Computed values

DFT (PBEsol) run on AlTlAs2 in P4/mmm, tetragonal, under 1.5 GPa pressure finished: volume change = -2.979 %
PBE+D3(BJ) run on VWSe4 in P-6m2 finished: ΔHf = -0.6 eV/atom
MACE-MPA-0 (machine-learned potential) run on NiCo3Si8 in Cmmm, orthorhombic, under uniaxial strain of +2% in the [010] direction finished: cell volume per atom = 13 A^3/atom
DFT (PBE) run on Ga2PAs in P-4m2, tetragonal finished: ΔHf = -0.4 eV/atom
DFT (PBE) run on Cs2LiLaCl6 in P4/mmm, P4/mmm order with 33% unlike pairs finished: cell volume per atom = 35 A^3/atom
PET-OMat-S (machine-learned potential) run on PdCo in P3m1, trigonal, under uniaxial strain of -1.2% in the [0001] direction finished: strain energy per atom = 1.457 meV per atom, uniaxial tensile stress (negative in compression) = -2.913 GPa
DFT-LDA run on TiHf2C3 in I4/mmm, tetragonal finished: density of states N(E) averaged over approximately EF ± 0.2 eV = 0.142 states/eV per atom
DFT (PBEsol) run on AlAg in P-6m2, hexagonal, biaxial ε∥ = +0.8%, (0001) plane finished: strain perpendicular to the (0001) plane = -0.536 %
DFT (PBEsol) run on K2HgO2 in I4/mmm finished: cell volume per atom = 21 A^3/atom; vs expt.: volume = 21.47 Å³/atom (diffraction)
DFT (PBE) run on Zr3N2O3 in Cmcm, orthorhombic, biaxial ε∥ = +1.2%, (001) plane finished: strain energy per atom = 4.247 meV per atom, average in-plane stress (σxx + σyy)/2 (tensile > 0) = 4.061 GPa
MACE-MPA-0 (machine-learned potential) run on Sn4Ru6YLa in P6/mmm, hexagonal finished: ΔHf = -0.2 eV/atom
DFT (r2SCAN) run on ScGaAl2O6 in P-3m1 finished: ΔHf = -3.1 eV/atom
DFT (PBEsol) run on GaAl3P4 in I422, tetragonal, under 3 GPa pressure finished: lattice parameter a = 6.282 Å, c = 6.176 Å, crystal density = 3.741 g/cm^3, avg. NN distance rNN = 2.481 Å, ⟨dNN⟩ (P site, 2-fold coordination) = 2.398 Å
PBEsol+D3 run on CSiO4 in I4_1md, tetragonal finished: effective mass of electrons = 0.51 m₀
DFT (PBE) run on R-Nb2O5 in C2/m (remark: doubtful: it includes the strain energy of another functional's geometry) finished: total energy with respect to the C2/c structure = -15.33 meV per atom
DFT (PBE) run on ZnMg2 in P-6m2, hexagonal finished: lattice parameter a = 3.116 Å, c = 14.27 Å, crystal density = 3.156 g/cm^3, avg. NN distance rNN = 2.919 Å, d_min(Zn–any atom) = 2.880 Å
DFT (PBEsol) run on InAuSi in I4mm, tetragonal finished: density of states N(E) averaged over approximately EF ± 0.2 eV = 0.454 states/eV per atom, average electron speed at the Fermi level = 9.588 10⁵ m/s
DFT (PBEsol) run on θ-Al2O3 in C2/m, at 10 GPa finished: computed direct gap Eg,dir = 5.201 eV; vs expt.: Al2O3 (R-3c) at ambient pressure: band gap = 8.8 eV
DFT-LDA run on Mg6CdSe2Te5 in R3m, rhombohedral finished: direction-averaged hole mass mh (harmonic mean) = 0.349 m₀
DFT (PBEsol) run on ScSbSeTe2 in Cm, monoclinic (remark: doubtful) finished: effective mass of electrons = 0.57 m₀
DFT (PBEsol) run on RhMn3N in Pm-3m, cubic (remark: doubtful) finished: cell volume per atom = 10 A^3/atom
DFT (PBEsol) run on TaNbO5 in P2/m, -1% biaxial strain in the (100) plane finished: cell volume per atom = 12 A^3/atom
SevenNet-0 (machine-learned potential) run on Zn3InScO6 in R3m finished: bulk modulus B = 138 GPa
PET-OMat-S (machine-learned potential) run on cubic perovskite TiBaO3, under 3 GPa pressure finished: cell volume per atom = 13 A^3/atom; vs expt.: TiBaO3 (Pm-3m) at ambient pressure: volume = 12.89 Å³/atom (diffraction)